Calculated properties

## fcc Co
DFT (LDA) results
net magnetic moment: 1.61 μB per atom
observed: saturation moment per atom = 1.7 μB (fcc, bulk phase value)

## tetragonal CdMnTe2 [P4/mmm]
DFT (r2SCAN) results
remark: not the ground state
net magnetic moment: 1.23 μB per atom

## trigonal CdNiO2 [P3m1]
DFT (PBE) results
net magnetic moment: 0.51 μB per atom

## monoclinic FeCl2 [C2/m]
DFT (r2SCAN) results
remark: not the ground state
net magnetic moment: 0.00 μB per atom
observed: FeCl2 (R-3m): saturation moment per atom = 1.467 μB (single crystal, in a saturating field, 4.2 K, saturation magnetisation above the metamagnetic transition)

## orthorhombic NiRhF5 [Cmcm]
PBE+U results
net magnetic moment: 0.00 μB per atom

## cubic Cs2KCrF6 [Fm-3m]
PBE+U results
net magnetic moment: 0.30 μB per atom

## LiCu2F5 [Cmcm], -1.2% uniaxial strain along [001]
DFT (PBEsol) results
net magnetic moment: 0.25 μB per atom

## orthorhombic CuCdSn2O4 [Amm2]
DFT (r2SCAN) results
net magnetic moment: 0.12 μB per atom

## orthorhombic VNCl [Cmmm], pressurized to 2 GPa
DFT (LDA) results
net magnetic moment: 0.14 μB per atom

## tetragonal Cs2KMnF7 [P4/mbm]
DFT (r2SCAN) results
net magnetic moment: 0.27 μB per atom

## trigonal VBr2 [P-3m1]
rSCAN results
remark: not the ground state
net magnetic moment: 1.00 μB per atom

## trigonal V3S4Se2 [P-3m1]
DFT (LDA) results
remark: doubtful
net magnetic moment: 0.00 μB per atom

## CoNiGeSi [Pmm2], -2.25% uniaxial strain along [100], other dimensions held
DFT (PBEsol) results
net magnetic moment: 0.10 μB per atom

## orthorhombic NbVO4 [Cmmm]
DFT (PBE) results
net magnetic moment: 0.32 μB per atom

## orthorhombic Ba2FeSnO6 [Cmmm]
DFT (PBE) results
net magnetic moment: 0.39 μB per atom

## TiPd [Pm-3m], on the lattice of HfPd
DFT (PBEsol) results
remark: doubtful
net magnetic moment: 0.25 μB per atom

## full-Heusler Co2FeAl, constrained to the Co2FeSi lattice
DFT (PBE) results
net magnetic moment: 1.24 μB per atom
observed: unstrained Co2FeAl (Fm-3m): saturation moment per atom = 1.24 μB (bulk)

## Sr2ZrRuO6 [P4/mmm], at 4 GPa
RPBE results
remark: doubtful
net magnetic moment: 0.19 μB per atom

## tetragonal Sc2V2GeSi [P4mm], uniaxial strain ∥ [100]: -1%
DFT (PBEsol) results
net magnetic moment: 0.12 μB per atom

## rhombohedral MnV2RuO6 [R3]
hybrid DFT (HSE06) results
remark: doubtful
net magnetic moment: 0.70 μB per atom

## cubic RuIr [Pm-3m]
DFT (r2SCAN) results
net magnetic moment: 1.18 μB per atom

## rhombohedral SrFe2ZrO6 [R32]
DFT (r2SCAN) results
net magnetic moment: 0.91 μB per atom

## cubic NdGa3 [Pm-3m], (001) plane strained biaxially by -0.8%
PBEsol+U results
net magnetic moment: 0.00 μB per atom

## CrGaF5 [Immm], +3% biaxial strain in the (010) plane
DFT (PBEsol) results
net magnetic moment: 0.57 μB per atom

## tetragonal LaMnAu2 [P4/mmm], (001) plane strained biaxially by -1%
DFT (PBE) results
net magnetic moment: 1.04 μB per atom

## VAsBr, sheet
HSEsol results
net magnetic moment: 0.33 μB per atom

## rhombohedral LaMnO3 [R-3c], FM ordering
hybrid DFT (HSE06) results
net magnetic moment: 0.80 μB per atom

## tetragonal Mn2TlS2 [I4/mmm]
rev-vdW-DF2 results
net magnetic moment: 0.31 μB per atom

## orthorhombic Co4HfVSi4 [Cmmm]
DFT (PBE) results
net magnetic moment: 0.11 μB per atom

## Mn2Sb2Fe2O9 [P21/c]
PBE+U results
net magnetic moment: 0.00 μB per atom

## Co2In2O5 [P63/mmc]
PBE+U results
net magnetic moment: 0.00 μB per atom

## tetragonal Fe2Co3Pt3 [P-4m2]
DFT (PBE) results
net magnetic moment: 1.54 μB per atom